Task: estimate the DFT-r2SCAN result for ScAgO2 (P63/mmc) (+1% biaxial strain in the (0001) plane).
Answer: electron band mass 0.60 m_0

Task: estimate the PET-OMat-S+D3(BJ) (machine-learned potential) result for rhombohedral ZnMgAsI (R-3m).
Answer: G_H 14.77 GPa, E_VRH 37.88 GPa, elastic modulus C11 83.43 GPa, elastic modulus C12 27.54 GPa, elastic modulus C13 8.28 GPa and elastic modulus C33 35.80 GPa

Task: estimate the SevenNet-l3i5 (machine-learned potential) result for Zr3Ti3MnCo2Pd3 (Cmm2).
Answer: compression modulus 141 GPa

Task: estimate the PET-OMat-S+D3(BJ) (machine-learned potential) result for AgGeP (R3m).
Answer: formation energy from the elements 0.07 eV atom⁻¹

Task: estimate the r2SCAN+SOC result for trigonal KNa2At3 (P-3m1).
Answer: average volume per atom 40.8 Å³/atom

Q: What does DFT-HSE06 give for monoclinic GaAgTe2O8 (C2/m) (remark: doubtful: it relaxed to a cell whose proportions differ from the given one's by over 8%; without LO-TO splitting)?
A: The highest Γ-point phonon frequency is 883 1/cm.

Q: What does DFT-HSE06 give for antiperovskite SnSr3O (Pm-3m)?
A: The average volume per atom is 27.3 Å³/atom.

Task: estimate the DFT (LDA) result for orthorhombic CuTiZr (Imma).
Answer: computed VBM–CBM gap 0.00 eV

Q: What does DFT-HSE06 give for monoclinic Hg2Mg2SeS3 (Pm)?
A: The density is 5.165 g cm⁻³, the average nearest-neighbour interatomic distance is 2.491 Å, the lattice constant a is 5.859 Å, the b lattice parameter is 4.159 Å, the c is 8.248 Å and the lattice angle β of the conventional cell is 90.11 deg.

Task: estimate the DFT-r2SCAN result for ZnS (P3m1) (-1.5% biaxial strain in the (10-10) plane) (remark: without LO-TO splitting).
Answer: highest Γ-point phonon frequency 350 1/cm
When unstrained ZnS (F-43m) is measured, the highest zone-centre phonon is 277 cm⁻¹ (Raman scattering at room temperature).

Task: estimate the DFT (LDA) result for orthorhombic PbZr4Ge (Imma).
Answer: D(E) averaged from about 0.4 eV below to about 0.4 eV above E_F 0.791 states/eV per atom

Q: What does PET-MAD-S 1.6 (machine-learned potential) give for rhombohedral CdPb3S2Se2 (R3m) (+2.4% shear deformation between [11-20] and [1-100])?
A: The min. optical phonon freq. at Γ (imag. as negative) is 35.30 1/cm.

Q: What does DFT-r2SCAN give for orthorhombic Tl4Hg2Cl3F (C222)?
A: The density is 6.758 g cm⁻³, the average nearest-neighbour interatomic distance is 2.982 Å, the lattice constant a is 7.081 Å, the b lattice parameter is 13.20 Å, the c is 7.064 Å and the average nearest-neighbor distance around F (CN = 4) is 2.634 Å.

Q: What does DFT-HSE06 give for famatinite-type Cu3AsSe4 (remark: doubtful)?
A: The computed VBM–CBM gap is 0.40 eV.
When it is measured, the band gap is 0.88 eV (298 K).

Q: What does PET-OMAD-S (machine-learned potential) give for orthorhombic IrTi5 (Cmmm)?
A: The min. optical phonon freq. at Γ (imag. as negative) is 89.16 1/cm.

Q: What does DFT-HSE06 give for tetragonal AlGa2CdBa (I-4m2)?
A: The min. optical phonon freq. at Γ (imag. as negative) is 72.34 1/cm.

Task: estimate the AM05 result for monoclinic NiTiZr2Si4 (Pm).
Answer: computed VBM–CBM gap 0.00 eV

Task: estimate the GFN1-xTB (tight binding) result for Ga5As4Sb (R3m).
Answer: average volume per atom 25.1 Å³/atom

Q: What does DFT-r2SCAN give for monoclinic MgCd3SSe3 (Pm)?
A: The computed VBM–CBM gap is 1.56 eV.

Task: estimate the DFT-PBEsol result for tetragonal CuLa2LiO2Se2 (P-4m2).
Answer: formation energy from the elements -2.27 eV atom⁻¹

Task: estimate the DFT-HSE06 result for CaCu5-type Pt5Sr (-1.2% isotropic strain within the (10-10) plane) (remark: without LO-TO splitting).
Answer: highest Γ-point phonon frequency 217 1/cm

Q: What does r2SCAN+SOC give for monoclinic ZnAg2SiO4 (Pc)?
A: The computed VBM–CBM gap is 0.97 eV.

Q: What does HSE12s give for chalcopyrite zinc tin arsenide (I-42d)?
A: The average volume per atom is 25.3 Å³/atom.
Experiment gives ZnSnAs2 (I-42d) a volume of 25.04 Å³/atom (diffraction).

Q: What does DFT-r2SCAN give for tetragonal Ag2BaBr8 (I422) (+2% [110] uniaxial strain, lateral dimensions fixed) (remark: doubtful: it relaxed to a cell whose proportions differ from the given one's by over 8%; without LO-TO splitting)?
A: The highest Γ-point phonon frequency is 244 1/cm.